CsLaHgBr₆ (P312) (under an applied pressure of 1 GPa) was studied in PBEsol, where its cell volume per atom equals 37.6 Å3/atom. Within r²SCAN-L, In₃GaAs₂Sb₂ (C2/m) is found to have a cell volume per atom of 24.8 Å3/atom. Ca3Cu2Zn2P4 (P-3m1) (-4.5% uniaxial strain along [0001]) was studied in WC (remark: without LO-TO splitting), where its highest optical phonon frequency at Γ equals 336 cm⁻¹. Sr₃CaS₂O₂ (P4/mmm) was studied in HSE06, where its max. Γ phonon freq. (computed cell) equals 326.0 cm⁻¹. Mg2HgSTe2 (Imm2) was studied in revTPSS (remark: doubtful: it includes the strain energy of another functional's geometry), where its formation energy from the elements equals -0.70 eV atom⁻¹. ordered YSi₀.₇₅Ge₀.₂₅ (Cm) was studied in HSE06, where its cell volume per atom equals 21.8 Å3/atom. Hf₄BN (Cmmm) was studied in r2SCAN, where its calculated density equals 12.37 g/cc, its nearest-neighbor distance averaged over all atoms equals 2.258 angstrom, its cell parameter a equals 7.604 angstrom, its cell length b equals 7.685 angstrom, its length of lattice vector c equals 3.395 angstrom and its mean bond length between the B site and its 6 nearest neighbours equals 2.317 angstrom. Within HSE06, Ag₃CuAl₄ (P4/mmm) is found to have a DOS within ~0.2 eV of EF of 0.280 states/eV per atom. Within PBEsol, Li₆ZrSn (Amm2) is found to have a cell volume per atom of 19.1 Å3/atom. Within optB88-vdW, Rb₂LiIrI₆ (P3̄m1) is found to have a cell volume per atom of 38.3 Å3/atom. GdInAl₃ (I4mm) was studied in r2SCAN (remark: not the ground state), where its lowest optical-branch frequency at the BZ center (negative for an imaginary mode) equals 65.26 cm⁻¹. CsZnTlF₄ (I4mm) was studied in r2SCAN (remark: without LO-TO splitting), where its highest optical phonon frequency at Γ equals 403 cm⁻¹. LaAlTe₂ (Pm) (-1.2% uniaxial deformation along [001]) was studied in PBEsol, where its lowest optical-branch frequency at the BZ center (negative for an imaginary mode) equals 76.67 cm⁻¹. Ta₂VMnCo₂ (C2/m) was studied in optPBE-vdW, where its DOS within ~0.2 eV of EF equals 1.282 states/eV per atom, its DOS spin polarization near EF equals -9.30 % and its largest local spin magnetic moment μ_spin equals 0.951 Bohr magnetons. W3Mo3Pt2 (P-4m2) was studied in PBEsol, where its calculated band gap equals 0.00 eV. Within HSE06, Sr2CrNbO6 (C2/m) (+2% uniaxial strain along [010]) (remark: not the ground state) is found to have a cell parameter a of 9.587 angstrom, a cell length b of 5.669 angstrom, a length of lattice vector c of 5.542 angstrom, a calculated density of 5.622 g/cc, a nearest-neighbor distance averaged over all atoms of 2.096 angstrom and a shortest Sr–X distance (X in the first shell) of 2.597 angstrom. Within PBEsol, CaCu₄Bi₂ (R3̄m) (remark: without LO-TO splitting) is found to have a highest optical phonon frequency at Γ of 179 cm⁻¹. SrHN (Pnma) was studied in r²SCAN+D3(BJ), where its formation energy from the elements equals -0.88 eV atom⁻¹. Cd₂Hg₂ZnSe₅ (Imm2) was studied in MS-PBEl, where its formation energy from the elements equals -0.43 eV atom⁻¹. Within rev-vdW-DF2, Y₄RuZn₃ (P4/mmm) (at the lattice parameters of Y₄RuCu₃) is found to have a DOS within ~0.2 eV of EF of 0.869 states/eV per atom. NaLaTe₂ (R3̄m) was studied in PBEsol, where its cell volume per atom equals 33.5 Å3/atom. ScRhCu4 (F-43m) was studied in PBEsol, where its DOS within ~0.2 eV of EF equals 0.680 states/eV per atom, its Hill-averaged shear modulus GH equals 62.77 GPa, its Hill Young's modulus EH equals 166.8 GPa, its second-order elastic constant C11 equals 251.7 GPa, its second-order elastic constant C12 equals 117.9 GPa and its second-order elastic constant C44 equals 60.18 GPa. MgIrPtZn (F-43m) was studied in PBEsol, where its cell volume per atom equals 14.1 Å3/atom. Measurements on SiC (F-43m) find a volume of 10.35 Å³/atom (diffraction). 3C-SiC (F4̄3m) was studied in r2SCAN, where its cell volume per atom equals 10.3 Å3/atom. Within GFN1-xTB (tight binding), ordered Ge₀.₅Si₄.₅C (Pmm2) (+2.4% uniaxial deformation along [100]) is found to have a calculated smallest direct gap of 0.493 eV. Rb₂NaAsBr₂Cl₄ (I4/mmm) was studied in HSE06, where its calculated band gap equals 3.64 eV. ordered Zr₀.₅Ti₀.₅S₂ (P2/m) was studied in rVV10, where its cell volume per atom equals 21.3 Å3/atom. MgYScPt₂ (I4̄m2) (under biaxial strain of +1% in the (001) plane) was studied in revTPSS, where its DOS within ~0.2 eV of EF equals 0.723 states/eV per atom. Within PBEsol, Ti₂CN₄ (P3̄m1) is found to have a Debye temperature from elastic constants of 421.8 K. Within r²SCAN+D3(BJ), Ba₃Mg₃Sb₂AsH₃ (R3) is found to have an ε∞ (isotropic average) of 7.583, a long-wavelength refractive index n∞ averaged over polarisation directions of 2.754 and a birefringence Δn (ne − no) of -0.140. Within PBEsol, BaSrCu2Zn2 (P-3m1) is found to have a lowest optical-branch frequency at the BZ center (negative for an imaginary mode) of 62.09 cm⁻¹, a basal-plane resistivity due to electron-phonon scattering at room temperature of 14.98 μΩ·cm, a c-axis resistivity due to electron-phonon scattering at room temperature of 34.80 μΩ·cm, an e-ph coupling constant of 0.337 and a 300 K electron mean free path of 9.398 nm. Within r2SCAN, Rh₃Al₅ (Cmm2) (at the lattice parameters of Ag₃Al₅) is found to have a DOS within ~0.2 eV of EF of 0.468 states/eV per atom.